DFT results

DFT (r2SCAN) predicts that FeCo$_3$P$_4$O$_{16}$ (Pm) has a largest spin moment on one atom of 4.160 μB.

DFT-PBEsol gives KCoSe2 (C2/c) (remark: not the ground state) a largest spin moment on one atom of 0.681 μB.

MS2 predicts that orthorhombic gadolinium scandate has a largest spin moment on one atom of 6.828 μB.

DFT-PBE gives CsCrP$_2$Se$_7$ (C2) (at 0.5 GPa) a largest spin moment on one atom of 2.835 μB.

BLYP predicts that manganese(II) selenide (R$\bar{3}$m) has a largest spin moment on one atom of 4.287 μB.

HSE03 predicts that tetragonal RuHfBa₂O₆ (P4/mmm) (+0.8% biaxial strain in the (001) plane) (remark: not the ground state; doubtful: the k-mesh, or the interpolation on it, may be too coarse) has a largest spin moment on one atom of 1.575 μB.

DFT (LDA) gives CdVO$_3$ (Cmcm) (started as Cmc21) a largest spin moment on one atom of 0.978 μB and an energy relative to the Cmcm structure of 0.00 meV/atom.

hybrid DFT (HSE06) predicts that MnZnOTe (P3m1) (+2% biaxial strain in the (0001) plane) has a largest spin moment on one atom of 4.584 μB.

In experiments on FeCr2S4 (Fd-3m), the ordered moment is 4.2 μB (for Fe, at 4.2 K, by neutron diffraction, on a powder). DFT-PBEsol gives daubréelite (iron chromium sulfide) (at 5 GPa) a largest spin moment on one atom of 2.825 μB.

DFT (r2SCAN) gives orthorhombic Co₂K₂O₄Rb (F222, #22) a largest spin moment on one atom of 2.750 μB.

As measured, BaMnSb2 (I4/mmm) has an ordered moment of 3.95 μB (for Mn, at 4 K, by neutron diffraction, on a single crystal). DFT (r2SCAN) gives BaMnSb$_2$ (I4/mmm) a largest spin moment on one atom of 4.021 μB.

HSEsol predicts that KMgNiO$_6$I (P312) (+3.6% biaxial strain in the (0001) plane, other dimensions held) has a largest spin moment on one atom of 1.712 μB.

DFT (r2SCAN) gives Sr$_2$LuV$_2$O$_7$ (I4mm) a largest spin moment on one atom of 1.660 μB.

DFT-PBEsol gives Ca$_2$CdNiO$_6$ (P4/mmm) (on the lattice of Ca2CuNiO6) (remark: doubtful) a largest spin moment on one atom of 0.222 μB.

MS2 gives H$_4$MnO$_2$BrCl (Cm) a largest spin moment on one atom of 4.539 μB.

DFT (r2SCAN) predicts that LaVF$_6$ (Cmme) has a largest spin moment on one atom of 1.860 μB.

DFT (r2SCAN) gives Pd$_3$Fe$_2$PtO$_8$ (P$\bar{1}$) a largest spin moment on one atom of 4.000 μB.

DFT (r2SCAN) gives Mn$_2$Al$_4$O$_9$ (Pbam) a largest spin moment on one atom of 3.750 μB.

DFT-PBE predicts that FeSnF$_4$ (Cmmm) (on the lattice of FeCoF4) has a largest spin moment on one atom of 3.180 μB.

In experiments on unstrained Cu2MnGeS4 (Pmn21), the ordered moment is 4.3 μB (for Mn, neutron diffraction). DFT-PBE predicts that Cu$_2$MnGeS$_4$ (Pmn2$_1$) (+1.5% shear strain between [001] and [100]) has a largest spin moment on one atom of 4.151 μB, an energy relative to the unstrained cell of 0.312 meV/atom and a shear stress of 0.346 GPa.

PBE+U gives AuVO$_2$ (Ama2) a largest spin moment on one atom of 1.900 μB.

DFT-PBE predicts that HfVTi$_2$O$_8$ (P422) has a largest spin moment on one atom of 1.054 μB.

HSEsol gives CdCo$_4$O$_5$ (I$\bar{4}$m2) a largest spin moment on one atom of 2.671 μB.

DFT-PBE predicts that CdCo$_3$O$_4$ (P3m1) has a largest spin moment on one atom of 2.543 μB.